## ZrCuGeSi (space group P4/nmm)
r2SCAN results
volume: 16.0 Å3/atom

## TaSe2 (space group P-6m2), -2% biaxial strain in the (0001) plane
r2SCAN+D3(BJ) results
volume: 21.3 Å3/atom
observed: unstrained TaSe2 (P63/mmc): volume 21.67 Å³/atom (diffraction)